Compound & Space group & Theory & Remark & Result & experiment \\
\hline
ZrW$_2$O$_8$ (zirconium tungstate) & P$\bar{3}$m1, no. 164 & HSE06+D3 & doubtful: the cell is unstable against strain in DFT & Voigt–Reuss–Hill shear modulus 16.73 GPa; modulus of elasticity (Hill average) 43.36 GPa; elastic stiffness coefficient c$_{11}$ 110.9 GPa; elastic stiffness coefficient c$_{12}$ 55.62 GPa; elastic stiffness coefficient c$_{13}$ 21.20 GPa; elastic stiffness coefficient c$_{33}$ 22.02 GPa & - \\
potassium lithium cadmium oxide KLiCd$_3$O$_4$ & Cm, no. 8 & PBEsol & - & Voigt–Reuss–Hill shear modulus 26.18 GPa; modulus of elasticity (Hill average) 70.11 GPa; ν$_H$ 0.339 & - \\
Zr$_5$Se$_3$S & Cm, no. 8 & MACE-MPA-0 (machine-learned potential) & - & Voigt–Reuss–Hill shear modulus 39.06 GPa; modulus of elasticity (Hill average) 101.1 GPa; max. Γ phonon freq. (computed cell) 253.8 cm⁻¹; energy of mixing ΔE$_{mix}$ (reference states: Zr$_5$Se$_4$ and Zr$_5$S$_4$, both in space group I4/m) 7.502 meV per atom; ν$_H$ 0.294; isotropic aggregate V$_P$ 4.690 km/s & - \\
intermetallic PtIn$_5$ & P2$_1$/m, no. 11 & PET-OMat-S (machine-learned potential) & - & Voigt–Reuss–Hill shear modulus 10.87 GPa; modulus of elasticity (Hill average) 30.10 GPa; ν$_H$ 0.385; isotropic aggregate V$_P$ 2.594 km/s; v$_t$ (polycrystal) 1.121 km/s; θ$_D$ from the mean sound velocity 129.6 K & - \\
cubic calcium metagermanate perovskite & - & r2SCAN & - & Voigt–Reuss–Hill shear modulus 136.1 GPa; modulus of elasticity (Hill average) 334.6 GPa; elastic stiffness coefficient c$_{11}$ 362.1 GPa; elastic stiffness coefficient c$_{12}$ 127.6 GPa; elastic stiffness coefficient c$_{44}$ 150.4 GPa; ν$_H$ 0.229 & CaGeO3 (Pnma): shear modulus = 109.5 GPa (ultrasonic interferometry with synchrotron X-rays) \\
BSi$_2$P & I$\bar{4}$2d, no. 122 & PBEsol & - & Voigt–Reuss–Hill shear modulus 96.18 GPa; modulus of elasticity (Hill average) 229.1 GPa; elastic stiffness coefficient c$_{11}$ 221.6 GPa; elastic stiffness coefficient c$_{12}$ 75.56 GPa; elastic stiffness coefficient c$_{13}$ 74.79 GPa & - \\
intermetallic Ti$_8$Fe$_6$IrRh & I4/mmm, no. 139 & PET-OMat-S (machine-learned potential) & - & Voigt–Reuss–Hill shear modulus 70.41 GPa; modulus of elasticity (Hill average) 187.0 GPa; max. Γ phonon freq. (computed cell) 337.5 cm⁻¹; energy of mixing ΔE$_{mix}$ (reference states: Ti$_4$Fe$_3$Rh and Ti$_4$Fe$_3$Ir, both in space group P4/mmm) -2.512 meV per atom; ν$_H$ 0.328; isotropic aggregate V$_P$ 5.938 km/s & - \\
intermetallic Rh$_4$Co & C2/m, no. 12 & r2SCAN & doubtful & Voigt–Reuss–Hill shear modulus 115.6 GPa; modulus of elasticity (Hill average) 301.7 GPa; ν$_H$ 0.304; isotropic aggregate V$_P$ 5.912 km/s; v$_t$ (polycrystal) 3.135 km/s; θ$_D$ from the mean sound velocity 440.5 K & - \\
Mg3Sc4Rh & P4/mmm & PET-OMat-S (machine-learned potential) & - & Voigt–Reuss–Hill shear modulus 31.22 GPa; modulus of elasticity (Hill average) 79.02 GPa; elastic stiffness coefficient c$_{11}$ 104.4 GPa; elastic stiffness coefficient c$_{12}$ 38.71 GPa; elastic stiffness coefficient c$_{13}$ 42.66 GPa; elastic stiffness coefficient c$_{33}$ 63.18 GPa & - \\
scandium indium selenide ScInSe$_2$ & R3m, no. 160 & SevenNet-0 (machine-learned potential) & - & Voigt–Reuss–Hill shear modulus 14.81 GPa; modulus of elasticity (Hill average) 39.19 GPa; elastic stiffness coefficient c$_{11}$ 56.55 GPa; elastic stiffness coefficient c$_{12}$ 21.90 GPa; elastic stiffness coefficient c$_{13}$ 26.52 GPa; elastic stiffness coefficient c$_{33}$ 72.01 GPa & - \\
intermetallic SrAg$_2$Al$_2$ & I4/mmm, no. 139 & MACE-MPA-0 (machine-learned potential) & - & Voigt–Reuss–Hill shear modulus 19.58 GPa; modulus of elasticity (Hill average) 52.26 GPa; elastic stiffness coefficient c$_{11}$ 72.94 GPa; elastic stiffness coefficient c$_{12}$ 37.77 GPa; elastic stiffness coefficient c$_{13}$ 45.72 GPa; elastic stiffness coefficient c$_{33}$ 70.72 GPa & - \\
lanthanum palladium platinum silicide La$_4$Pd$_3$PtSi$_4$ & C2, no. 5 & MACE-MPA-0 (machine-learned potential) & - & Voigt–Reuss–Hill shear modulus 24.98 GPa; modulus of elasticity (Hill average) 67.75 GPa; max. Γ phonon freq. (computed cell) 282.6 cm⁻¹; energy of mixing ΔE$_{mix}$ (reference states: LaPdSi and LaPtSi, both in space group I41md) -0.779 meV per atom; ν$_H$ 0.356; isotropic aggregate V$_P$ 3.934 km/s & - \\
intermetallic Co$_2$Pt$_7$ & Fmmm, no. 69 & MEAM (force field) & - & Voigt–Reuss–Hill shear modulus 72.72 GPa; modulus of elasticity (Hill average) 199.6 GPa; ν$_H$ 0.372; isotropic aggregate V$_P$ 4.335 km/s; v$_t$ (polycrystal) 1.956 km/s; θ$_D$ from the mean sound velocity 269.9 K & - \\
CoVO4 & C2/m & PET-OMat-S (machine-learned potential) & - & Voigt–Reuss–Hill shear modulus 77.13 GPa; modulus of elasticity (Hill average) 198.9 GPa; ν$_H$ 0.290; isotropic aggregate V$_P$ 7.718 km/s; v$_t$ (polycrystal) 4.199 km/s; θ$_D$ from the mean sound velocity 627.0 K & - \\
WNi2Ru2 & C2/m & PET-OMat-S (machine-learned potential) & - & Voigt–Reuss–Hill shear modulus 110.8 GPa; modulus of elasticity (Hill average) 290.5 GPa; max. Γ phonon freq. (computed cell) 225.7 cm⁻¹; energy of mixing ΔE$_{mix}$ (reference states: WNi$_4$ and WRu$_4$, both in space group I4/m) 36.34 meV per atom; ν$_H$ 0.311; isotropic aggregate V$_P$ 5.624 km/s & - \\
intermetallic Ru$_3$PtAl$_4$ & R$\bar{3}$m, no. 166 & PET-MAD-S 1.6 (machine-learned potential) & - & Voigt–Reuss–Hill shear modulus 118.7 GPa; modulus of elasticity (Hill average) 297.9 GPa; elastic stiffness coefficient c$_{11}$ 362.2 GPa; elastic stiffness coefficient c$_{12}$ 125.4 GPa; elastic stiffness coefficient c$_{13}$ 119.4 GPa; elastic stiffness coefficient c$_{33}$ 368.9 GPa & - \\